First-principles data

formula  symmetry  case  theory  volume per atom [A^3/atom]  observed
Pd7Pb  I4/mmm  -  PET-OMAD-S (machine-learned potential)  15.5  -
Co2FeGa  P4/mmm  -  HISS  12.3  Co2FeGa (Fm-3m): volume 11.80 Å³/atom (diffraction)
Mg2TeSe  P-4m2  -  PET-OMAD-S (machine-learned potential)  29.6  -
Hf3TiSn2  Fmm2  -  GGA-PBEsol  20.9  -
RbSc2Cl7  Cmmm  -  r2SCAN+D3(BJ)-ATM  26.1  -
Ag2ZnSiS2Te2  Fmm2  -  rev-vdW-DF2  25.8  -
NbRuMo2  Imm2  -  GGA-PBEsol  15.4  -
B3As2Sb  I-4m2  +2% biaxial strain in the (001) plane  r²SCAN  15.6  -
Mn3Pb  P63/mmc  -  HSE  19.8  -
K2Al2Po3Te  Fmm2  -  HSE  34.7  -
CaMg5Se6  C2/m  +0.5% biaxial strain in the (100) plane  r2SCAN+rVV10  21.4  -
cubic ceria  -  -  GGA-PBEsol  13.1  volume 13.18 Å³/atom (298 K, diffraction)